First-principles data

HgZnS2 [P3m1], (11-20) surface, 3.9 Å film | DFT (PBE) (remark: doubtful: it includes the strain energy of another functional's geometry) | surface energy per unit area: 0.22 J m⁻²
BiSbSeTe2, Si at the Sb position (SiSb) in a sheet, 1 out of 4 | DFT (PBE) (remark: doubtful: it includes the strain energy of another functional's geometry) | substitution energy: 1.10 eV
AuAgSn2 (10-10) [P-3m1, #164], 3.7 Å thick layer | DFT (PBE) (remark: doubtful: it includes the strain energy of another functional's geometry) | surface energy per unit area: 0.55 J m⁻²
ordered In0.5Ga0.5As [P3m1, #156] | DFT (PBE) | formation energy per atom: -0.26 eV per atom
AgBP2S6 [C2] | rVV10 | average electron effective mass: 0.93 mₑ
Ga6TeSe3S2 [Cm, #8] | PET-MAD-S 1.6+D3(BJ) (machine-learned potential) | average volume per atom: 24.4 Å3/atom
TaW (100) [Cmmm, #65], 8.0 Å thick layer | r2SCAN meta-GGA | density of states within about 0.2 eV of the Fermi energy: 0.991 states/eV per atom
SrMgSe2 (110) [P4/mmm, #123], 14.8 Å thick layer | r2SCAN meta-GGA | ionization potential (IP): 4.64 eV
Ta2NbC3 (001) [Immm, #71], 9.5 Å thick layer | DFT-LDA | density of states within about 0.2 eV of the Fermi energy: 0.419 states/eV per atom
Zn3SSeTe [P3m1, #156], neutral Se vacancy (VSe), relative to the pure elements, supercell of 24 atoms | r2SCAN meta-GGA (remark: doubtful: it includes the strain energy of another functional's geometry) | defect formation energy: 3.71 eV
yttrium oxychloride [P4/nmm, #129] | DFT-LDA | formation energy per atom: -3.48 eV per atom [measured: formation enthalpy -1005 kJ/mol (powder, 298 K, solution calorimetry in 4 N HCl)]
VPtNi (010) [Imm2, #44], 11.0 Å thick layer | PW91 | density of states within about 0.2 eV of the Fermi energy: 1.282 states/eV per atom
ordered Cd0.25Zn0.75Se0.25S0.25Te0.5 [Cm, #8] | PBE+D3 | calculated E_g: 0.78 eV
cesium tin(IV) iodide (111) [Fm-3m, #225], 20.0 Å thick layer | MACE-MPA-0 (machine-learned potential) | surface energy per unit area: 0.04 J m⁻²
NiAl2 [I4/mmm, #139], neutral Ni vacancy (VNi), cell size N_atoms = 27 | DFT (PBEsol) | average outward relaxation of the first-neighbor shell around the defect: -0.017 angstrom | maximum host-atom displacement: 0.064 angstrom
tantalum disulfide [R-3m, #166], ultrathin sheet, 1L | vdW-DF2 | cleaving energy: 0.32 J m⁻²
ZnTi4As4Se [I4/mmm], (001) surface, 5.1 Å film | rev-vdW-DF2 | density of states within about 0.2 eV of the Fermi energy: 1.046 states/eV per atom
Pt2Si [I4/mmm], neutral Pt vacancy, 24-atom cell, Pt-rich | DFT (PBEsol) | defect formation energy: 1.96 eV
ZnCdMg2O4 [Pmm2, no. 25], B-on-Zn substitution, 1 out of 4 | r2SCAN meta-GGA (remark: doubtful) | net spin magnetic moment per cell: 0.406 Bohr magnetons | largest atomic spin magnetic moment: 0.023 Bohr magnetons
Si4GeSn3 [Pm] | DFT (PBE) | average volume per atom: 26.3 Å3/atom
WReSe4 [Cm, #8], ultrathin sheet, 2-layer-thick film | PBE+D3(BJ) | work function Φ: 4.12 eV
HfPtS2Te2 [Pm], sheet, 1 layer | rev-vdW-DF2 | density of states within about 0.2 eV of the Fermi energy: 0.313 states/eV per atom
Pd6SiGe2 [P-6, #174] | DFT (PBE) (remark: doubtful: it includes the strain energy of another functional's geometry) | formation energy per atom: -0.56 eV per atom
hexagonal gallium nitride (10-10), 11.2 Å thick layer | DFT-LDA (remark: doubtful: it includes the strain energy of another functional's geometry) | surface energy per unit area: 1.84 J m⁻²
FePtGa2 (110) [P4/mmm, #123], 8.4 Å thick layer | DFT (PBEsol) (remark: doubtful) | surface energy per unit area: 1.43 J m⁻²
Li5NCl2 (11-20) [R-3m, #166], 7.2 Å thick layer | DFT (PBEsol) | surface energy per unit area: 0.50 J m⁻²
VNbO4 [I41md], (110) surface, 9.4 Å film | SevenNet-l3i5 (machine-learned potential) | surface energy per unit area: 0.89 J m⁻²
Hf4ZrNbN6 [P3m1], neutral Nb-on-Hf antisite (site 3 of 4), 36-atom cell, from the pure elements | PET-OMAD-S (machine-learned potential) | defect formation energy: 1.43 eV
ordered Ga0.5Al0.5As0.5Sb0.5 [P3m1, #156] | PET-OMat-S+D3(BJ) (machine-learned potential) | elastic constant C44: 26.42 GPa | Poisson's ratio (Voigt–Reuss–Hill average): 0.273 | empirical Vickers hardness estimate: 4.759 GPa
rutile molybdenum dioxide (100), 4.7 Å thick layer | DFT (PBE) | density of states within about 0.2 eV of the Fermi energy: 0.715 states/eV per atom | spin polarization around the Fermi energy: -4.38 % | largest atomic spin magnetic moment: 1.292 Bohr magnetons
beta-gallium(II) sulfide [P63/mmc, #194], ultrathin sheet, 4-layer-thick film | PBE+D3(BJ) | ionization potential (IP): 5.69 eV [measured: GaS (P63/mmc): ionisation energy 6.5 eV (ultraviolet photoemission in ultrahigh vacuum)]
ordered Cd0.5Hg0.5Se [P3m1, #156] | DFT (PBEsol) | formation energy per atom: -0.37 eV per atom